Al3AsP2 [C222] | DFT-PBEsol | unit-cell edge length a: 5.544 Å | b lattice parameter: 16.60 Å | unit-cell parameter c: 5.544 Å
rocksalt CdO, F_O defect, 1 in 16 | DFT-PBE | unit-cell edge length a: 4.803 Å | doped-site bond distance d_avg, averaged over the 6 nearest neighbours: 2.486 Å | change in cell volume per atom: 1.297 %
InGaSe2 [P63mc] | PBE+D3(BJ) | unit-cell edge length a: 3.890 Å | unit-cell parameter c: 16.38 Å | theoretical density: 5.298 g/cc | average nearest-neighbour interatomic distance: 2.569 Å | average spacing between adjacent layers: 8.189 Å
FeLi2Te2 [P-4m2], W_Fe defect, 16.7% W | DFT-PBE (remark: not the ground state) | unit-cell edge length a: 4.411 Å | unit-cell parameter c: 6.649 Å | doped-site bond distance d_avg, averaged over the 4 nearest neighbours: 2.687 Å | change in cell volume per atom: 0.287 %
HfSTe [P-3m1] | PBE+D3(BJ) | unit-cell edge length a: 3.703 Å | unit-cell parameter c: 12.51 Å | theoretical density: 7.558 g/cc | average nearest-neighbour interatomic distance: 2.705 Å | average bond length from Te to its 3 closest atoms: 2.847 Å
AsGaPTl [R3m] | DFT-PBEsol | unit-cell edge length a: 4.127 Å | unit-cell parameter c: 20.21 Å | theoretical density: 6.351 g/cc | average nearest-neighbour interatomic distance: 2.439 Å | shortest interatomic distance: 2.346 Å
C2SiZr [P3m1], Nb_Zr defect (site 1 of 3), 16.7% Nb | DFT-PBE | unit-cell edge length a: 3.304 Å | unit-cell parameter c: 16.80 Å | doped-site bond distance d_avg, averaged over the 4 nearest neighbours: 2.077 Å | change in cell volume per atom: -1.418 %
HfCr2 [P63/mmc] | DFT (r2SCAN) | unit-cell edge length a: 5.019 Å | unit-cell parameter c: 8.057 Å | theoretical density: 10.68 g/cc | average nearest-neighbour interatomic distance: 2.618 Å | shortest interatomic distance: 2.484 Å; vs observed: a = 5.067, c = 8.237 Å (C14), density = 10.2 g/cm³ (C14)
vacancy-ordered double perovskite Cs2SnCl6 [Fm-3m], Al substituting for Sn, 1 in 4 | DFT-PBE | unit-cell edge length a: 10.67 Å | doped-site bond distance d_avg, averaged over the 6 nearest neighbours: 2.337 Å | change in cell volume per atom: -1.182 %
AlHf2N6Zr3 [C2] | DFT-PBEsol | unit-cell edge length a: 5.478 Å | b lattice parameter: 9.503 Å | unit-cell parameter c: 5.465 Å | theoretical density: 9.185 g/cc | average nearest-neighbour interatomic distance: 2.153 Å | average bond length from Al to its 6 closest atoms: 2.105 Å
LaSc2RuO6 [R3], Sn substituting for Ru, 1 in 4 | DFT-PBEsol | unit-cell edge length a: 5.468 Å | unit-cell parameter c: 14.47 Å | doped-site bond distance d_avg, averaged over the 6 nearest neighbours: 2.097 Å | change in cell volume per atom: 1.048 %
ordered Hf0.5Zr0.5S2 [P-3m1], P_S defect (next to 3 Hf), under +1.5% of biaxial strain in the (0001) plane, 1 in 16 | PBE+D3(BJ) | unit-cell edge length a: 3.670 Å | unit-cell parameter c: 11.24 Å | doped-site bond distance d_avg, averaged over the 3 nearest neighbours: 2.575 Å | change in cell volume per atom: -1.354 %
MoS4Zr [P-6m2], Bi_S defect (next to 3 Mo), 1 in 16 | PBE+D3(BJ) | unit-cell edge length a: 3.374 Å | unit-cell parameter c: 11.92 Å | doped-site bond distance d_avg, averaged over the 3 nearest neighbours: 2.898 Å | change in cell volume per atom: 1.308 %
ScAlN2 [Cm], Sr substituting for Sc (site 2 of 3), 8.33% Sr | DFT-PBE | unit-cell edge length a: 17.71 Å | b lattice parameter: 3.336 Å | unit-cell parameter c: 5.159 Å | doped-site bond distance d_avg, averaged over the 4 nearest neighbours: 2.441 Å | change in cell volume per atom: 2.048 %
Fe [Fm-3m] | DFT-PBEsol (remark: doubtful) | unit-cell edge length a: 3.403 Å | theoretical density: 9.410 g/cc | average nearest-neighbour interatomic distance: 2.406 Å | average bond length from Fe to its 12 closest atoms: 2.406 Å; vs observed: a = 3.59 Å (γ, fcc); Fe (Im-3m): density = 7870 kg/m³, or 7.87 g/cm³ (at STP)
C, Si substituting for C in a sheet, 1 in 32 | DFT-PBEsol | unit-cell edge length a: 2.481 Å | thickness t measured between outermost atomic centres: 1.242 Å | doped-site bond distance d_avg, averaged over the 3 nearest neighbours: 1.755 Å | change in the in-plane area per atom: 1.592 %
MoS2Se2W [P-3m1], Bi_W defect, 1 in 6 | PBE+D3(BJ) | unit-cell edge length a: 3.280 Å | unit-cell parameter c: 24.66 Å | doped-site bond distance d_avg, averaged over the 6 nearest neighbours: 2.743 Å | change in cell volume per atom: 3.421 %
ReS8W3 [Pmm2], Cl_S defect (site 4 of 4), 6.25% Cl | PBE+D3(BJ) | unit-cell edge length a: 3.141 Å | b lattice parameter: 12.41 Å | unit-cell parameter c: 5.438 Å | doped-site bond distance d_avg, averaged over the 3 nearest neighbours: 2.672 Å | change in cell volume per atom: 1.968 %
L12-ordered NiPt3 | DFT-PBE | unit-cell edge length a: 3.878 Å
GaInO3 [R3c] | DFT-PBEsol | unit-cell edge length a: 5.267 Å | unit-cell parameter c: 13.81 Å | theoretical density: 6.982 g/cc | average nearest-neighbour interatomic distance: 1.980 Å | shortest interatomic distance: 1.945 Å
C3TaTiW [I4mm] | DFT-PBE | unit-cell edge length a: 3.108 Å | unit-cell parameter c: 13.22 Å
InPd2Sr2 [C2/c] | DFT (r2SCAN) | unit-cell edge length a: 10.46 Å | b lattice parameter: 6.049 Å | unit-cell parameter c: 8.355 Å | ∠(a, c) of the conventional cell: 103.7 degrees; vs observed: a = 10.487, b = 6.035, c = 8.306 Å (Crystal structure determination, on the paper's own axes)
3R-CaSi2, Ga_Si defect, under -1.2% of biaxial strain in the (0001) plane, 1 in 32 | DFT-PBEsol | unit-cell edge length a: 3.764 Å | unit-cell parameter c: 15.74 Å | doped-site bond distance d_avg, averaged over the 3 nearest neighbours: 2.439 Å | change in cell volume per atom: -0.035 %
GeSiS4 [I-4], Cl substituting for S, 1 in 20 | DFT-PBEsol | unit-cell edge length a: 5.569 Å | unit-cell parameter c: 8.940 Å | doped-site bond distance d_avg, averaged over the 2 nearest neighbours: 2.469 Å | change in cell volume per atom: 2.323 %
La2O6S [C2/c] | DFT-PBEsol | unit-cell edge length a: 14.32 Å | b lattice parameter: 4.260 Å | unit-cell parameter c: 8.329 Å | theoretical density: 5.547 g/cc | average nearest-neighbour interatomic distance: 1.880 Å | ∠(a, c) of the conventional cell: 107.0 degrees; vs observed: a = 14.349, b = 4.285, c = 8.386 Å (powder, neutron and X-ray diffraction, on the paper's own axes), density = 5.56 g/cm³ (directly measured density, not X-ray)
ordered GaSe0.875S0.125 [Cm], Ge_Ga defect (site 2 of 8), 1 in 16 | PBE+D3(BJ) | unit-cell edge length a: 32.29 Å | b lattice parameter: 3.781 Å | unit-cell parameter c: 6.500 Å | doped-site bond distance d_avg, averaged over the 4 nearest neighbours: 2.503 Å | change in cell volume per atom: 0.808 %
Cu2O2Sr [Fddd], N_O defect, 1 in 12 | DFT-PBE | unit-cell edge length a: 7.866 Å | b lattice parameter: 7.862 Å | unit-cell parameter c: 9.874 Å | doped-site bond distance d_avg, averaged over the 2 nearest neighbours: 1.811 Å | change in cell volume per atom: 0.372 %
MoNbS3Se [P3m1] | r2SCAN+D3(BJ) | unit-cell edge length a: 3.280 Å | unit-cell parameter c: 12.43 Å
O4SbSc [I-4] | DFT-PBEsol | unit-cell edge length a: 6.042 Å | unit-cell parameter c: 8.693 Å
ordered Sn0.125Ge0.125Si0.75 [P-42m], Bi_Sn defect, 1 in 4 | DFT-PBEsol | unit-cell edge length a: 5.591 Å | unit-cell parameter c: 5.628 Å | doped-site bond distance d_avg, averaged over the 4 nearest neighbours: 2.642 Å | change in cell volume per atom: 0.346 %
TiCu [Amm2], Zr substituting for Ti (site 3 of 3), 8.33% Zr | DFT-PBE | unit-cell edge length a: 4.481 Å | b lattice parameter: 2.773 Å | unit-cell parameter c: 14.37 Å | doped-site bond distance d_avg, averaged over the 12 nearest neighbours: 2.843 Å | change in cell volume per atom: 1.800 %
Cu5Ni [C2/m] | DFT-PBE | unit-cell edge length a: 8.016 Å | b lattice parameter: 3.616 Å | unit-cell parameter c: 5.085 Å | theoretical density: 8.918 g/cc | average nearest-neighbour interatomic distance: 2.531 Å | ∠(a, c) of the conventional cell: 108.0 degrees